vdW-DF2 run on rhombohedral B₄P₂AsSb (space group #160) finished: direction-averaged hole mass m_h (harmonic mean) = 0.320 mₑ
PET-OMAD-S+D3(BJ) (machine-learned potential) run on rhombohedral LaH₂I (space group #166) finished: lowest Γ-point phonon frequency excluding acoustic modes (imaginary reported as negative) = 46.43 cm-1
GAM run on cubic V₆WSi (space group #200) finished: average DOS within approximately ±0.2 eV of the Fermi level = 0.845 states/eV per atom
optB88-vdW run on tetragonal LaHf₂In₃ (space group #123) finished: computed energy band gap = 0.0 eV
WC run on monoclinic CdAu₂Sn (space group #6) finished: average DOS within approximately ±0.2 eV of the Fermi level = 0.328 states/eV per atom, average electron speed at the Fermi level = 9.321 10⁵ m/s
PET-MAD-S 1.6 (machine-learned potential) run on rhombohedral Ga₂NP (space group #160), +2% uniaxial strain along [1-100] finished: V/N = 16 Å³ per atom
DD-r2SCANH run on rhombohedral Mg₂Ga₃AlO₈ (space group #160), -0.75% biaxial strain in the (0001) plane finished: computed direct band gap = 6.697 eV
r²SCAN run on tetragonal rubidium hexachlorotellurate (space group #87) finished: enthalpy of formation = -1.5 eV/atom [lab value: Rb2TeCl6 (Fm-3m): formation enthalpy -1237 kJ/mol, or -1.425 eV/atom (single crystal, 298 K)]
HISS run on monoclinic platinum monoboride (space group #12) finished: V/N = 11 Å³ per atom [lab value: PtB (P63/mmc): volume 9.91 Å³/atom (diffraction)]
GGA-PBEsol run on rhombohedral Ni₆InSn₅ (space group #155) finished: V/N = 17 Å³ per atom
LDA run on cubic double perovskite strontium aluminum tantalate, +2.4% uniaxial strain along [001], other dimensions held (remark: without LO-TO splitting) finished: ω_max(Γ) = 858 cm-1
HSE run on Rb2ZrClI3Br2 (space group Cm), +1% uniaxial strain along [001] finished: computed energy band gap = 3.0 eV
OFR2 run on HfW2N (space group P4/nmm) finished: enthalpy of formation = -0.9 eV/atom
HSE run on Na2VI3F (space group Immm) (remark: without LO-TO splitting) finished: ω_max(Γ) = 405 cm-1
r2SCAN+D3(BJ)-ATM run on rhombohedral CsRbHBr (space group #160) finished: ε_∞ (isotropic average) = 2.608, isotropically averaged refractive index n(λ → ∞) = 1.615, optical birefringence (extraordinary minus ordinary) = 0.011
r²SCAN run on cubic Ga₃AlN₄ (space group #215) finished: lowest Γ-point phonon frequency excluding acoustic modes (imaginary reported as negative) = 189.3 cm-1, lattice thermal conductivity at room temperature, averaged over x, y and z = 128.1 W m-1 K-1, average κ_L at room temperature (isotopically pure) = 142.9 W m-1 K-1
GGA-PBEsol run on cubic Ti₂NbCu (space group #225) finished: enthalpy of formation = 0.0 eV/atom
optB86b-vdW run on monoclinic ZrWS₄ (space group #8) finished: computed energy band gap = 0.0 eV
GGA-PBEsol run on rhombohedral Li₂NbPO₆ (space group #148) (remark: doubtful) finished: electron band mass = 1.69 mₑ
HSE06+D3 run on hexagonal YHBrI (space group #186) finished: computed energy band gap = 4.1 eV
HISS run on Cu3SbS4 (space group I-42m), on the lattice of Cu3SbSe4 (remark: doubtful) finished: computed energy band gap = 0.6 eV [lab value: unstrained Cu3SbS4 (famatinite, I-42m): band gap 0.74 eV (298 K)]
HSE run on tetragonal cadmium aluminum selenide (space group #111) (remark: doubtful: it includes the strain energy of another functional's geometry) finished: enthalpy of formation = -0.9 eV/atom
LDA run on monoclinic Sr₂ZrTiO₆ (space group #6) finished: computed direct band gap = 3.875 eV
r²SCAN run on tetragonal VAgZn₂ (space group #123) finished: basal-plane resistivity scaling figure of merit (ρ_0λ) = 11.53 10⁻¹⁶ Ω m², c-axis resistivity scaling figure of merit (ρ_0λ) = 14.63 10⁻¹⁶ Ω m²
GGA-PBEsol run on tetragonal BaZnIn₃ (space group #107) finished: electron-phonon resistivity at 300 K = 18 μΩ-cm
DD-PBE0 run on CsSnF2Br (space group Cm) finished: computed direct band gap = 5.100 eV
GGA-PBEsol run on monoclinic RuCoGa₂ (space group #12) finished: computed energy band gap = 0.0 eV
r²SCAN run on NiB (space group Cmcm), -1.5% uniaxial strain along [010] finished: average DOS within approximately ±0.2 eV of the Fermi level = 0.271 states/eV per atom, average electron speed at the Fermi level = 4.725 10⁵ m/s, E_strain = 2.241 meV/atom, σ_uniaxial (tensile > 0) = -6.227 GPa
r2SCAN+D3(BJ)-ATM run on monoclinic NbNS (space group #14) finished: V/N = 14 Å³ per atom
PET-OMat-S (machine-learned potential) run on cubic K₂NaSb (space group #216) finished: bulk modulus B = 15 GPa
GGA-PBEsol run on orthorhombic Sc₃As₂S (space group #71), -3% biaxial strain in the (100) plane finished: V/N = 18 Å³ per atom
GGA-PBEsol run on rhombohedral thallium hexafluoroarsenate (space group #148), -1.5% biaxial strain in the (11-20) plane finished: lowest Γ-point phonon frequency excluding acoustic modes (imaginary reported as negative) = 32.30 cm-1, ε_∞ (isotropic average) = 2.456, isotropically averaged refractive index n(λ → ∞) = 1.567